First-principles data

Compound & Symmetry & Theory & Remark & Result & observed \\
\hline
monoclinic CaBi$_{4}$O$_{9}$ & P2/c, No. 13 & DFT-HSE06 & - & theoretical smallest direct gap 2.58 eV; ρ 8.20 g/cc & - \\
triclinic CaBr$_{4}$ & P$\bar{1}$, No. 2 & DFT-r2SCAN & - & κ$_{ph}$,a (300 K, r2SCAN BTE) 0.84 W m-1 K-1; κ$_{ph}$(300 K) parallel to b from the Peierls–Boltzmann equation at the r²SCAN level 0.72 W m-1 K-1; c-axis κ$_{lat}$ at 300 K from first-principles Boltzmann transport (r²SCAN) 0.59 W m-1 K-1; phonon MFP at 50% of cumulative κ$_{L}$ at 300 K from the Boltzmann transport equation with r2SCAN 9.7 nm; isotopically pure average lattice thermal conductivity at 300 K (r2SCAN, BTE) 0.74 W m-1 K-1; four-phonon contribution to the total scattering rate of heat-carrying phonons at 300 K (BTE, r2SCAN) 10.9 % & - \\
NaCl-type strontium oxide & - & DFT-r2SCAN & - & ΔE$_{f}$ -2.98 eV/atom & formation enthalpy = -592 kJ/mol, or -3.068 eV/atom (298 K, Kubaschewski thermochemical tables) \\
tetragonal Y$_{4}$ZnSe$_{3}$ & I4/mmm, No. 139 & DFT-r2SCAN & - & ρ 5.63 g/cc; decomposition energy ΔE$_{d}$ (compound minus competing phases) 13 meV/atom; atomization energy per atom 4.83 eV/atom; electronic DOS g(E$_{F}$) 0.34 per eV per atom & - \\
orthorhombic Mg$_{2}$ZnO$_{3}$ & Cmc2$_{1}$, No. 36 & ensemble Monte Carlo (on r2SCAN's valleys corrected by HSE06) & - & relative decrease in electron velocity between the peak-velocity field and twice that field 31 %; peak electron drift velocity 2.44 10⁷ cm/s; applied field needed to bring electrons to 90% of their highest drift velocity 410 kV/cm; electron mobility parallel to the electric field (Monte Carlo) 310 cm²/Vs; field E$_{p}$ at the maximum of the electron velocity-field characteristic 540 kV/cm; electron ⟨E⟩ at 300 kV/cm 0.112 eV & - \\
tetragonal bismuth arsenate & I4$_{1}$/a, No. 88 & Boltzmann equation in r2SCAN & - & proportion of κ$_{L}$ due to wave-like phonon tunnelling at 300 K (Boltzmann equation, r2SCAN) 12.92 %; κ$_{L}$ anisotropy (max/min) at 300 K from the r²SCAN phonon BTE 1.48; lowest directional κ$_{L}$ at 300 K (r2SCAN, phonon BTE) 1.96 W m-1 K-1; mean relative phonon linewidth at 300 K (BTE, r2SCAN) 2.64 %; κ$_{l}$,avg (300 K, phonon BTE, r2SCAN) 2.60 W m-1 K-1; average lattice thermal conductivity at 300 K for a grain size of 20 nm (r2SCAN) 1.71 W m-1 K-1 & - \\
triclinic Sc$_{2}$Zr$_{5}$O$_{13}$ & P1, No. 1 & DFT-r2SCAN & - & max. thickness-shear k² 3.4 %; maximum e$_{31}$,f 1.07 C/m2; maximum energy harvesting figure of merit e$_{31}$,f²/ε 3.9 GPa & - \\
chalcopyrite CaGeN$_{2}$ & - & r2SCAN+rVV10 & - & ΔE$_{f}$ -0.87 eV/atom & - \\
CaMgGeO4 & Pnma & Boltzmann equation in r2SCAN & - & proportion of κ$_{L}$ due to wave-like phonon tunnelling at 300 K (Boltzmann equation, r2SCAN) 5.50 %; κ$_{L}$ anisotropy (max/min) at 300 K from the r²SCAN phonon BTE 1.57; lattice thermal conductivity along the least conductive direction at 300 K (r2SCAN) 5.09 W m-1 K-1; mean relative phonon linewidth at 300 K (BTE, r2SCAN) 1.63 %; κ$_{l}$,avg (300 K, phonon BTE, r2SCAN) 6.82 W m-1 K-1 & - \\
alpha-Fe$_{6}$Ga$_{5}$ & - & DFT-r2SCAN & - & imaginary part of the interband dielectric function averaged over 800–2500 nm 36.6; mean absorption cross section per unit volume of a small sphere in water at wavelengths from 700 to 1350 nm 5.1 μm² per μm³; mean absorption cross section per unit volume of a small sphere in water at wavelengths from 400 to 700 nm 15.6 μm² per μm³ & - \\
monoclinic hafnium tritelluride & P2$_{1}$/m, No. 11 & r2SCAN+D4 & - & net spin moment 0.00 μ_B/atom & - \\
Ca2LaRh & Cmcm & DFT-r2SCAN & - & ΔE$_{f}$ -0.41 eV/atom & - \\
SrPt6As2 & Pa-3 & DFT-PBEsol & - & ρ 14.41 g/cc; decomposition energy ΔE$_{d}$ (compound minus competing phases) 52 meV/atom; electronic DOS g(E$_{F}$) 0.34 per eV per atom & - \\
rhombohedral RhBO$_{3}$ & R$\bar{3}$c, No. 167 & DFT-HSE06 & - & theoretical smallest direct gap 3.27 eV & - \\
orthorhombic NbCoSi & Pnma, No. 62 & DFT-r2SCAN & - & ratio of the second-largest to the largest principal plasma energy 0.89; flat-surface solar absorptance 43 %; visible light transmittance of a film 10 nm thick 18 %; quasi-static Q$_{LSPR}$ (−ε$_{1}$/ε$_{2}$) at 633 nm 0.00; optical reflectivity at a wavelength of 633 nm 55 %; reflectance contrast between polarisations at 633 nm 4 points & - \\
orthorhombic Sc$_{6}$Ni$_{2}$Al & Immm, No. 71 & DFT-r2SCAN & - & elastic shear modulus 36 GPa; E 94 GPa & - \\
tetragonal Fe$_{5}$Pd$_{4}$ & I4/mmm, No. 139 & DFT-r2SCAN & - & cell volume per atom 13.6 Å^3/atom & - \\
Hf2ZrN4 & Cmcm & DFT-r2SCAN & - & κ$_{ph}$,a (300 K, r2SCAN BTE) 19.64 W m-1 K-1; κ$_{ph}$(300 K) parallel to b from the Peierls–Boltzmann equation at the r²SCAN level 9.60 W m-1 K-1; c-axis κ$_{lat}$ at 300 K from first-principles Boltzmann transport (r²SCAN) 8.22 W m-1 K-1; phonon MFP at 50% of cumulative κ$_{L}$ at 300 K from the Boltzmann transport equation with r2SCAN 18.3 nm; isotopically pure average lattice thermal conductivity at 300 K (r2SCAN, BTE) 12.64 W m-1 K-1; 4-phonon to total scattering rate ratio τ$_{4ph}$⁻¹/τ$_{tot}$⁻¹ for heat-carrying modes at 300 K (r2SCAN) 10.76 % & - \\
cubic Mg$_{3}$NiO$_{4}$ & Pm$\bar{3}$m, No. 221 & DFT-HSE06 & - & theoretical energy band gap 5.09 eV & - \\
tetragonal AgHg$_{2}$AlS$_{4}$ & I$\bar{4}$, No. 82 & DFT-HSE06 & - & theoretical smallest direct gap 1.50 eV & - \\
trigonal Na$_{2}$VS$_{2}$F & P$\bar{3}$m1, No. 164 & r2SCAN+rVV10 & without scattering by spins & κ$_{ph}$,a (300 K, r2SCAN BTE) 5.25 W m-1 K-1; κ$_{ph}$(300 K) parallel to b from the Peierls–Boltzmann equation at the r²SCAN level 5.25 W m-1 K-1; c-axis κ$_{lat}$ at 300 K from first-principles Boltzmann transport (r²SCAN) 2.46 W m-1 K-1; isotopically pure average lattice thermal conductivity at 300 K (r2SCAN, BTE) 4.34 W m-1 K-1; phonon thermal conductivity κ$_{ph}$ in the direction where it is highest, from the Boltzmann equation with r2SCAN at 300 K 5.25 W m-1 K-1 & - \\
orthorhombic HfTi$_{2}$Ge & Cmcm, No. 63 & DFT-r2SCAN & - & ρ 8.16 g/cc; decomposition energy ΔE$_{d}$ (compound minus competing phases) -1 meV/atom; atomization energy per atom 5.48 eV/atom; electronic DOS g(E$_{F}$) 0.69 per eV per atom & - \\
LaGaSe2 & Pm & DFT-r2SCAN & - & κ$_{ph}$,a (300 K, r2SCAN BTE) 3.05 W m-1 K-1; κ$_{ph}$(300 K) parallel to b from the Peierls–Boltzmann equation at the r²SCAN level 3.05 W m-1 K-1; c-axis κ$_{lat}$ at 300 K from first-principles Boltzmann transport (r²SCAN) 3.57 W m-1 K-1; phonon MFP at 50% of cumulative κ$_{L}$ at 300 K from the Boltzmann transport equation with r2SCAN 25.0 nm; isotopically pure average lattice thermal conductivity at 300 K (r2SCAN, BTE) 3.21 W m-1 K-1; four-phonon contribution to the total scattering rate of heat-carrying phonons at 300 K (BTE, r2SCAN) 5.9 % & - \\
Ce3Os & Pnma & DFT-r2SCAN & - & largest atom-resolved magnetic moment 0.95 Bohr magnetons; net magnetization 0.36 T; absolute value of the spin polarization at E$_{F}$ 49 %; min(E$_{non}$-FM) − E$_{FM}$ 8 meV per magnetic atom & - \\